Calculated properties

crystal, space group, theory, remark, result, observed
Cd5Te4S, R3m, HSE06, -, calculated bandgap 1.13 eV, -
orthorhombic Ti₁₉N₂₀, Cmmm, r2SCAN, -, bulk modulus K 277 GPa, -
orthorhombic W₂Na₂O₇, Cmc2₁, r2SCAN, -, theoretical density 6.32 g/cm^3; cohesion energy 5.78 eV atom⁻¹, -
(101)-oriented orthorhombic ordered Mg₀.₅Cd₀.₅As₂ surface, F222, r2SCAN, -, VBM depth below vacuum 4.76 eV, -
NaCl-type SrTe, -, HSE06, -, calculated bandgap 2.44 eV, smallest direct gap = 3.6 eV (optical spectroscopy)
tetragonal GaHg₂AgS₄, I-42m, r2SCAN, -, theoretical density 6.19 g/cm^3; E_hull (compound itself excluded from the hull) 19 meV per atom; cohesion energy 2.71 eV atom⁻¹, -
(0001)-oriented hexagonal Ti₃ScN₂ surface, P6₃/mmc, r2SCAN, -, surface energy 2.29 J m-2, -
(110)-oriented cubic BSb surface, F-43m, r2SCAN, -, VBM depth below vacuum 4.79 eV, -
hexagonal Sc₂CSe, P6₃/mmc, r2SCAN, -, theoretical density 4.59 g/cm^3; E_hull (compound itself excluded from the hull) -64 meV per atom; cohesion energy 5.93 eV atom⁻¹; DOS at the Fermi level 0.05 per eV per atom, -
tetragonal BaO₈, I4₁/a, r2SCAN, -, mean atomic volume 19.4 Å³/atom, -
hexagonal HfErHoB₆, P6mm, r2SCAN+rVV10, 4f moments left out, net spin moment 0.00 μ_B/atom, -
hexagonal Ga₁₂SrO₁₉, P6₃/mmc, HSE06, -, calculated bandgap 3.99 eV, -